SrScCuS3 [Cmcm], on the lattice of SrLuCuS3
functional: r2SCAN+rVV10
calculated band gap: 1.2 eV
measured: unstrained SrScCuS3 (Cmcm): band gap 2.24 eV (powder, diffuse reflectance)

CoNiSi [P3m1], on the lattice of PtNiSi
functional: revTPSS
magnetic moment: 0.3 μB/atom

Ni2AlFe [P4/mmm], -1.5% uniaxial strain along [001]
functional: GGA-PBE
volume: 12 Å³/atom

WTi3Si2V2 [Pm]
functional: GGA-PBEsol
density of states within about 0.2 eV of the Fermi level: 1.131 states/eV per atom

BiSb3Te6 [R-3m]
functional: PET-OMat-S+D3(BJ) (machine-learned potential)
shear modulus (Hill average): 15.65 GPa
Young's modulus (Hill average): 40.65 GPa
highest zone-centre vibration of the computed cell: 158.4 cm⁻¹
energy relative to the Pm order: -0.027 meV/atom
Poisson's ratio (Hill average): 0.299
measured: Bi0.5Sb1.5Te3 (alloy, R-3m): shear modulus 21.1 GPa (initial sample before powdering, 4 mass% excess Te, ultrasonic), Young's modulus 42 GPa (polycrystal, hot pressed, PEM), Poisson's ratio 0.28 (polycrystal, melt spun, plasma activated sintered)

Dy4Fe3C6 [R-3m]
functional: GGA-PBE
volume: 14 Å³/atom

KNbO3 [P4mm]
functional: r²SCAN
volume: 13 Å³/atom
measured: volume 12.98 Å³/atom (diffraction)

perovskite CsCdF3, +1% biaxial strain in the (111) plane
functional: GGA-PBE
volume: 19 Å³/atom

ordered Hf0.75Zr0.25Se2, sheet, +3% uniaxial strain along a shortest lattice vector
functional: r²SCAN
calculated smallest direct gap: 0.931 eV

S [P3121]
functional: LDA
shear modulus (Hill average): 12.04 GPa
Young's modulus (Hill average): 30.99 GPa
elastic constant C11: 22.17 GPa
elastic constant C12: 10.02 GPa
elastic constant C13: 23.99 GPa
elastic constant C33: 136.7 GPa
measured: S (Fddd): Young's modulus 19.4 GPa; S (orthorhombic, Fddd): shear modulus 5.3 GPa (single crystal, 298 K, isotropic aggregate value)

MnCo6Pt [P4/mmm], +1.5% biaxial strain in the (100) plane, other dimensions held
functional: LDA
remark: doubtful: the average over energy may be far from the value at the Fermi level itself, and can even change the other way
density of states within about 0.2 eV of the Fermi level: 1.744 states/eV per atom
spin polarisation near the Fermi level: -10.73 %

HfWO5 [Pm], +1.5% uniaxial strain along [100]
functional: GGA-PBE
volume: 14 Å³/atom

Sb2SeTe2, sheet, -3% biaxial strain in its plane
functional: HSE
remark: doubtful
ionization potential: 4.7 eV

Ba2TiRuO6 [P4/mmm], -1% biaxial strain in the (001) plane
functional: GGA-PBE
remark: doubtful
largest spin moment on one atom: 0.280 μB

Nb
functional: GGA-PBE
density: 8.542 g/cm³
mean distance to the nearest neighbour: 2.863 Å
lattice constant a: 3.306 Å
shortest distance from Nb to another atom: 2.863 Å
measured: density 8.57 g/cm³ (at STP), a = 3.3 Å (293 K, X-ray diffraction)

CrTaO4 [Cmmm]
functional: GGA-PBEsol
magnetic moment: 0.5 μB/atom

BaSrMnWO6 [F-43m], at 4 GPa
functional: PBEsol+U
largest spin moment on one atom: 4.279 μB

In8P7As [R3], -1.2% uniaxial strain along [0001]
functional: PET-MAD-S 1.6 (machine-learned potential)
energy relative to the unstrained cell: 0.958 meV/atom
uniaxial stress, positive in tension: -1.075 GPa

In2GaTe2Se [Immm]
functional: PET-MAD-S 1.6 (machine-learned potential)
remark: without LO-TO splitting
highest zone-center phonon: 134 cm-1

InGaAl3P5 [Imm2]
functional: GGA-PBEsol
hole mass (harmonic mean over directions): 0.303 m_e

zinc-blende ZnO, +3% uniaxial strain along [111]
functional: GW (G₀W₀@LDA)
calculated band gap: 2.1 eV
measured: unstrained ZnO (zinc blende, F-43m): band gap 3.27 eV

CoBi [P6_3/mmc]
functional: AM05
remark: without LO-TO splitting
highest zone-center phonon: 239 cm-1

YRh2Si2 [I4/mmm], at 2 GPa
functional: r²SCAN
lowest optical phonon at the zone centre (negative if imaginary): 140.4 cm⁻¹

Mg3Al2N4 [C2/c], -1.2% uniaxial strain along [100]
functional: r2SCAN0
calculated smallest direct gap: 5.290 eV

ScGe2SbSe5 [P3m1]
functional: LDA
remark: doubtful
electron effective mass: 0.58 m_e

Mg2HgZnTe4 [Cm]
functional: PET-OMat-S (machine-learned potential)
bulk modulus: 35 GPa

InGa2As3 [P6_3mc]
functional: GGA-PBEsol
shear modulus (Hill average): 34.17 GPa
Young's modulus (Hill average): 86.75 GPa
elastic constant C11: 110.1 GPa
elastic constant C12: 42.42 GPa
elastic constant C13: 30.60 GPa
elastic constant C33: 137.2 GPa

CdI2-type SnSe2, +2.4% biaxial strain in the (0001) plane
functional: revPBE+D3(BJ)
volume: 25 Å³/atom
measured: unstrained SnSe2 (P-3m1): volume 25.64 Å³/atom (diffraction)

SrCaSn2O6 [Fm-3m]
functional: GGA-PBEsol
lattice constant a: 8.071 Å
density: 5.827 g/cm³
mean distance to the nearest neighbour: 2.185 Å
shortest distance from Sn to its first shell of neighbours: 2.018 Å
longest distance from Sn to its first shell of neighbours: 2.018 Å

TiNbO4 [P-4m2]
functional: GGA-PBEsol
lattice constant a: 3.449 Å
lattice constant c: 5.074 Å
density: 5.634 g/cm³
mean distance to the nearest neighbour: 1.960 Å

wurtzite AlSb [P63mc]
functional: RPBE+D3
remark: without LO-TO splitting
highest zone-center phonon: 321 cm-1
measured: AlSb (F-43m): highest zone-centre phonon 319 cm⁻¹ (infrared reststrahlen reflectivity)

CuZn2GaSe4 [R3m], +1% biaxial strain in the (0001) plane
functional: GGA-PBEsol
volume: 23 Å³/atom